Formula & Symmetry & Case & Method & Remark & Result & measured \\
\hline
KZn4BiO3 & P-6m2 & - & PBE & - & volume 19.4 Å³ per atom & - \\
MnCl2 & - & sheet & HSE06 & not the ground state & ionization potential 7.61 eV & - \\
ordered W$_{0.5}$Mo$_{0.5}$Se$_{2}$ & - & freestanding sheet & revPBE & - & hole mass (harmonic mean over directions) 0.538 m_e & - \\
ordered In$_{0.5}$Ga$_{1.5}$O$_{3}$ & R$\bar{3}$ & R$\bar{3}$ ordering, 12% unlike pairs & PBE & - & formation energy -1.70 eV per atom & - \\
CuMn2BiSe4 & Cm & - & PET-OMat-S (machine-learned potential) & - & lowest optical phonon at the zone centre (negative if imaginary) 30.20 cm⁻¹ & - \\
spinel chromium(II,III) oxide & Fd$\bar{3}$m & P = 8 GPa & PBE & - & net magnetic moment 0.29 μB per atom & - \\
CdSiAs$_{2}$ (cadmium silicon arsenide) & R3m & - & PBEsol & - & density of states within about 0.2 eV of the Fermi level 0.294 states/eV per atom & - \\
BaPbHf2O6 & Pmm2 & +2.4% uniaxial strain along [001], other dimensions held & SCAN & doubtful & hole mass (harmonic mean over directions) 1.808 m_e & - \\
TaNb$_{2}$CO$_{2}$ & Cm & - & PBE & - & volume 11.4 Å³ per atom & - \\
ordered ScTa$_{0.5}$Nb$_{0.5}$O$_{4}$ & P2 & +2.4% [100] uniaxial strain & PBEsol & - & longest distance from Ta to its first shell of neighbours 2.132 Å; mean transverse strain -0.978 % & - \\
ordered Cd$_{0.5}$Zn$_{0.5}$S$_{0.5}$Se$_{0.5}$ & Pmc2$_{1}$ & -1.2% [010] uniaxial strain & PBEsol+D3(BJ) & - & computed band gap 0.98 eV & Cd0.5Zn0.5S0.5Se0.5 (wurtzite, P63mc): band gap = 2.45 eV (film, 300 K, optical transmission) \\
γ-pentaniobium trisilicide & - & - & PBE & - & volume 16.4 Å³ per atom & Nb5Si3 (I4/mcm): volume = 16.03 Å³/atom (diffraction) \\
Ti$_{2}$AlN$_{3}$ (titanium aluminum nitride) & C2/m & - & PET-OMat-S (machine-learned potential) & without LO-TO splitting & highest zone-center phonon frequency 640 cm⁻¹ & - \\
ordered In$_{0.5}$Ga$_{0.5}$Se & P$\bar{6}$m2 & - & PBE+D3 & - & volume 27.8 Å³ per atom & - \\
ordered GaAs$_{0.25}$Sb$_{0.75}$ & Amm2 & +1% [010] uniaxial strain & PBE+D4 & - & computed band gap 0.00 eV & unstrained GaAs0.25Sb0.75 (alloy, F-43m): band gap = 0.68 eV (polycrystal, 300 K, optical) \\
MgZn3O4 & P3m1 & -1% uniaxial strain along [0001] & PBE & - & mean transverse strain 0.312 % & - \\
ordered TiS$_{1.5}$Se$_{0.5}$ & P3m1 & - & LDA & - & volume 18.0 Å³ per atom & - \\
RuNiAl2 & P4/mmm & - & SevenNet-l3i5 (machine-learned potential) & - & bulk modulus 173 GPa & - \\
ordered AgCl$_{0.8}$Br$_{0.2}$ & C2/m & +1.5% (001) biaxial strain & vdW-DF-cx & - & computed band gap 0.95 eV & - \\
zinc-blende ZnSe & F$\bar{4}$3m & - & GW (G0W0 from LDA) & - & computed smallest direct gap 2.018 eV & band gap = 2.8 eV (bulk) \\
Te & Pm-3m & +1% biaxial strain in the (001) plane & rSCAN & - & volume 32.8 Å³ per atom & unstrained Te (P3221): volume = 33.77 Å³/atom (diffraction) \\
ordered In$_{0.75}$Ga$_{0.25}$ & Cmmm & - & r²SCAN & doubtful & mean Fermi velocity 11.17 10⁵ m/s & - \\
RbNiCl$_{3}$ (rubidium nickel chloride) & P6$_{3}$/mmc & [0001] axis strained by +2%, remaining dimensions unchanged & PBE & - & largest spin moment on one atom 1.491 μB; energy relative to the unstrained cell 1.177 meV/atom; uniaxial stress, positive in tension 0.971 GPa & unstrained RbNiCl3 (P63/mmc): ordered moment = 1.2 μB (for Ni, neutron diffraction) \\
AlB$_{7}$N$_{8}$ & Cm & P = 4 GPa & r²SCAN+D3(BJ) & - & lattice constant a 12.85 Å; lattice constant b 2.548 Å; lattice constant c 8.928 Å; density 2.608 g/cm³; mean distance to the nearest neighbour 1.452 Å; shortest distance from B to its first shell of neighbours 1.375 Å & - \\
tetragonal BaTiO3 & P4mm & -0.75% biaxial strain in the (100) plane & r²SCAN & - & computed band gap 2.21 eV & unstrained BaTiO3 (perovskite, P4mm): band gap = 3.3 eV (approximate) \\
WMo$_{5}$N$_{6}$ (tungsten molybdenum nitride) & C2/m & - & PET-OMat-S (machine-learned potential) & - & shear modulus (Hill average) 215.9 GPa; Young's modulus (Hill average) 536.7 GPa; Poisson's ratio (Hill average) 0.243; longitudinal speed of sound in a polycrystal 7.865 km/s; transverse speed of sound in a polycrystal 4.584 km/s; elastic Debye temperature 701.1 K & - \\
Rb$_{4}$GaVF$_{12}$ (rubidium gallium vanadium fluoride) & P$\bar{3}$m1 & +3% [0001] uniaxial strain & r²SCAN+D3(BJ) & doubtful & hole mass (harmonic mean over directions) 6.434 m_e & - \\
zinc-blende gallium antimonide & - & +1.5% [111] uniaxial strain & LDA & - & volume 27.9 Å³ per atom & - \\
PbSnGeTe4 & - & sheet, +0.8% biaxial strain in its plane & PBEsol & - & density of states within about 0.2 eV of the Fermi level 0.517 states/eV per atom; energy relative to the unstrained cell 0.575 meV/atom; mean in-plane stress, positive in tension 0.621 N/m & - \\
TiMoSe$_{2}$Te$_{2}$ & P$\bar{6}$m2 & - & optB88-vdW & - & formation energy -0.56 eV per atom & - \\
BaCaF2Cl2 & R-3m & at 4 GPa & LDA & - & hole mass (harmonic mean over directions) 3.193 m_e & - \\
BaPbOS & R3m & - & WC & - & computed band gap 1.84 eV & - \\